DFT results

Crystal & Symmetry & measured & Method & Volume per atom [Å³/atom] \\
\hline
tetragonal In$_{2}$NF$_{3}$ & I-42d, No. 122 & - & HSE06 & 12.5 \\
monoclinic Bi$_{3}$KO$_{4}$F$_{2}$ & Cm, No. 8 & - & r2SCAN & 17.6 \\
monoclinic BeB$_{2}$O$_{4}$ & Cc, No. 9 & - & r2SCAN & 7.1 \\
NaTl-type LiCd & Fd-3m & - & r2SCAN & 18.6 \\
tetragonal PdRb$_{2}$Cl$_{5}$ & I4/mmm, No. 139 & - & HSEsol & 29.7 \\
NaSc2InS4 & P2/m & - & r2SCAN+rVV10 & 21.3 \\
PaAs2 & P4/nmm & volume = 21.33 Å³/atom (diffraction) & PBEsol & 21.1 \\
Tm4AuN3 & Cmcm & - & r2SCAN & 15.7 \\
cubic PbPt$_{6}$Gd & Fm-3m, No. 225 & - & r2SCAN & 17.3 \\
cubic K$_{3}$SbS$_{4}$ & I-43m, No. 217 & K3SbS4 (Cmc21): volume = 29.12 Å³/atom (diffraction) & HSE06 & 29.9 \\
tetragonal Ni$_{3}$VMg$_{2}$Sb$_{3}$ & I-4m2, No. 119 & - & PBE & 18.1 \\
RaOs2O6 & P63/mcm & - & r2SCAN & 15.8 \\
tetragonal TaCrO$_{4}$ & I4$_{1}$md, No. 109 & - & r2SCAN+U & 10.9 \\
CsMn2PO & I4mm & - & r2SCAN+rVV10 & 20.4 \\
cubic InAuLa$_{2}$ & Fm-3m, No. 225 & - & r2SCAN & 29.3 \\
hexagonal Os$_{3}$Zr$_{5}$O & P6$_{3}$/mcm, No. 193 & - & r2SCAN & 17.1 \\
orthorhombic CuRbF$_{4}$ & Cmcm, No. 63 & - & r2SCAN & 14.5 \\
CsKHfO3 & Cmcm & - & r2SCAN & 19.9 \\
monoclinic ScTl$_{3}$F$_{6}$ & C2/c, No. 15 & - & r2SCAN & 18.8 \\
Sc2Hf2Os2Cu & I4mm & - & r2SCAN & 18.0 \\
CeAs & Fm-3m & volume = 27.82 Å³/atom (diffraction) & r2SCAN+U & 28.7 \\
NaCl-type InSb & - & InSb (F-43m): volume = 33.85 Å³/atom (diffraction) & r2SCAN & 28.2 \\
Sc3C2Cl & P-3m1 & - & r2SCAN & 15.0 \\
trigonal Co$_{3}$KO$_{6}$ & P-31m, No. 162 & - & r2SCAN & 12.9 \\
tetragonal Ni$_{4}$ScSi$_{4}$ & P4/mmm, No. 123 & - & r2SCAN & 14.8 \\
monoclinic WTeCl$_{7}$ & C2/m, No. 12 & - & r2SCAN+rVV10 & 26.1 \\
monoclinic Bi$_{2}$Pt$_{2}$K & P2$_{1}$/m, No. 11 & - & r2SCAN+rVV10 & 25.4 \\
monoclinic La$_{2}$C$_{3}$N$_{6}$ & C2/m, No. 12 & - & r2SCAN & 15.0 \\
rhombohedral ScLi$_{5}$S$_{4}$ & R3m, No. 160 & - & r2SCAN & 17.1 \\
Na5Ag2F8 & Immm & - & r2SCAN & 13.4 \\
rhombohedral Be$_{2}$Pt$_{7}$Y$_{3}$ & R-3m, No. 166 & - & PBE & 17.1 \\
tetragonal IrSc$_{2}$O$_{6}$ & P4$_{2}$/mnm, No. 136 & - & r2SCAN & 11.7 \\